vdW-DF2 gives a neutral Hf vacancy (next to 6 C) in Hf3Zr3C4N2 in P-3m1 (36-atom cell) an electronic density of states near the Fermi level (within about 0.4 eV) of 0.196 states/eV per atom.

Experimentally, Pt3Nb (P21/m) has a volume of 15.35 Å³/atom (diffraction). PET-MAD-S 1.6 (machine-learned potential) predicts that D0a Pt₃Nb has a cell volume per atom of 15.7 Å3/atom.

vdW-DF-cx predicts that Ta substituting for Ti (5-fold site) in Ti5P3 in P63/mcm (1 in 20) has an electronic density of states near the Fermi level (within about 0.4 eV) of 0.838 states/eV per atom.

GGA-PBEsol gives a P substitutional on N (P_{N}) (next to 3 Ti and 3 Zr) in ordered Zr₀.₅Ti₀.₅VN₂ in R-3m, rhombohedral (4.17% P doping) (remark: doubtful: the cells may differ in a second way, such as a distortion that only some of them made, so their differences needn't come from the stated change) an electronic density of states near the Fermi level (within about 0.4 eV) of 0.566 states/eV per atom.

GGA-PBEsol gives NpCl₃ in P6₃/m, hexagonal a magnetization M of 1.00 μB/atom.

AM05 predicts that a Nb substitutional on Ta (Nb_{Ta}) in Fe₄TaSc in F-43m, cubic (1-in-4 replacement) has an electronic density of states near the Fermi level (within about 0.4 eV) of 0.935 states/eV per atom, a spin polarization near EF of -8.07 %, a total spin moment ms of the cell of 25.54 Bohr magnetons and a largest atomic spin magnetic moment of 1.862 Bohr magnetons.

r2SCAN+SOC gives the ordered Ag₃In₀.₅Al₀.₅(11-20) surface in R-3, rhombohedral (t_film = 11.5 Å) a surface energy σ of 0.83 J m⁻².

GGA-PBEsol gives CaO3 in Aea2 a hole conductivity effective mass (directional harmonic mean) of 1.943 m0, a polycrystalline shear modulus in the Voigt-Reuss-Hill approximation of 26.70 GPa, a Young's modulus E in the Hill approximation of 71.91 GPa, an isotropic Poisson ratio (VRH) of 0.347 and an aggregate compressional wave velocity VP of 6.101 km/s.

GGA-PBEsol gives Mo₄V in R-3m, rhombohedral a lowest optical-branch frequency at the BZ center (negative for an imaginary mode) of 211.8 cm-1.

HSE predicts that TiCu2Al4 in R3m (remark: doubtful: it includes the strain energy of another functional's geometry) has an E_form of -0.09 eV per atom.

r²SCAN predicts that a neutral Sb-on-Pd antisite (5-fold site) in Sr2CaPd3Sb4 in P-4m2 (30-atom cell, from the pure elements) has a ΔEf of 2.29 eV.

MACE-MPA-0 (machine-learned potential) predicts that the (10-10) surface of Ti5In in P-62m (13.1 Å film) has a surface energy σ of 1.89 J m⁻².

GGA-PBEsol gives the Zn₂BeMgTe₄(11-20) surface in P3m1, trigonal (t_film = 10.6 Å) a computed electronic band gap of 2.08 eV.

PET-OMat-S (machine-learned potential) gives the GaCu₂Ti₃(1 1 0) surface in P4/mmm, tetragonal (t_film = 5.9 Å) a surface energy σ of 1.63 J m⁻².

BEEF-vdW gives Pt₂RhFe₅ in I4/mmm, tetragonal an electronic density of states near the Fermi level (within about 0.4 eV) of 1.078 states/eV per atom, a spin polarization near EF of -30.68 % and a largest atomic spin magnetic moment of 2.776 Bohr magnetons.

GGA-PBEsol gives a neutral Cu interstitial in In2Al4P5Sb in P3m1 (36-atom cell) (remark: doubtful) a total spin moment ms of the cell of 0.957 Bohr magnetons.

HISS gives Zr3Pd2Pt2As4 in Fmm2 a computed electronic band gap of 1.22 eV.

r²SCAN gives a neutral N interstitial defect (Nᵢ) in In₄RhIr₃ in I4/mmm, tetragonal (cell size N_atoms = 32) a largest host-atom relaxation distance of 0.273 angstrom.

HSEsol+SOC gives a (100) film of Sr4Sb2N (about 10 Å thick (on the ordered crystal's own axes)) an electronic density of states near the Fermi level (within about 0.2 eV) of 0.709 states/eV per atom.

HSE gives a Bi substitutional on Ge (Bi_{Ge}) (6-fold site) in ordered Sn₀.₄Ge₀.₆S₀.₂Te₀.₈ in Cm, monoclinic (1-in-9 replacement) a computed largest eigenvalue gap in the neighborhood of the Fermi level of 0.493 eV and a computed energy separation between the highest filled and lowest empty states of 0.000 eV.

PET-MAD-S 1.6 (machine-learned potential) predicts that the AuSb(1 1 0) surface in Fm-3m, cubic (t_film = 4.0 Å) has a surface energy σ of 0.65 J m⁻².

GGA-PBEsol gives the V₃Ti₅C₂N₂(0 1 0) surface in Cm, monoclinic (t_film = 3.4 Å) a vacuum work function of 3.62 eV.

r²SCAN predicts that a Sn substitutional on La (Sn_{La}) in TaLaBa₂O₆ in R-3, rhombohedral (1-in-4 replacement) has a substitution energy E_sub of 6.21 eV.

r2SCAN+SOC predicts that an Al substitutional on Zn (Al_{Zn}) (site 4 of 4) in Zn₄Cd₂SSe₅ in Cm, monoclinic (1-in-12 replacement) (remark: doubtful) has a substitution energy E_sub of 0.98 eV.

HSE predicts that the GaVO₃(0 1 0) surface in Cmcm, orthorhombic (t_film = 18.1 Å) (remark: not the ground state; doubtful: the cells may be in different spin or electronic states, so their differences needn't come from the stated change) has an ionization potential of 5.28 eV.

r²SCAN gives the Ga₂PtY₂(0 1 0) surface in C2/m, monoclinic (t_film = 8.5 Å) (remark: doubtful: the cells may differ in a second way, such as a distortion that only some of them made, so their differences needn't come from the stated change) a surface energy σ of 1.50 J m⁻².

BEEF-vdW gives the NiRuCaSi₂(1 0 0) surface in I-4m2, tetragonal (t_film = 4.0 Å) (remark: doubtful: it includes the strain energy of another functional's geometry) a surface energy σ of 1.65 J m⁻².

WC gives Sr4SbAs in P4/mmm an electronic density of states near the Fermi level (within about 0.4 eV) of 0.966 states/eV per atom.

HSE gives Ga6Al3As5TeSb3 in P3 (far pair) (remark: doubtful: it includes the strain energy of another functional's geometry) a defect–defect interaction energy (negative if attractive) of 0.054 eV.

AM05 predicts that a neutral native Pt interstitial (Ptᵢ) in In₃PtMg₁₂ in P4/mmm, tetragonal (cell size N_atoms = 32) has an electronic density of states near the Fermi level (within about 0.4 eV) of 0.403 states/eV per atom.

PET-OMat-S (machine-learned potential) gives a neutral missing Nb atom (Va_{Nb}) (14-fold site) in VNb₈ in I4/mmm, tetragonal (V-rich limit, 27-atom supercell) a ΔEf of 2.80 eV.

HSE03 gives the FeLa₃C₃(1 1 0) surface in Cmcm, orthorhombic (t_film = 13.4 Å) (remark: doubtful) a vacuum work function of 2.61 eV.